Q: What does r2SCAN give for CaGaSn (P63/mmc, #194)?
A: The mean atomic volume is 26 Å3/atom.

Task: estimate the r2SCAN result for LaCuSi (P63/mmc, #194).
Answer: mean atomic volume 22 Å3/atom
In experiments on LaCuSi (P63/mmc), the volume is 21.41 Å³/atom (diffraction).

Q: What does r2SCAN give for ordered Mg0.75Zn0.25O (I4/mmm, #139)?
A: The mean atomic volume is 9 Å3/atom.

Q: What does r2SCAN give for LaAg10Al2 (C2/m, #12) (NSP calculation)?
A: The mean atomic volume is 19 Å3/atom.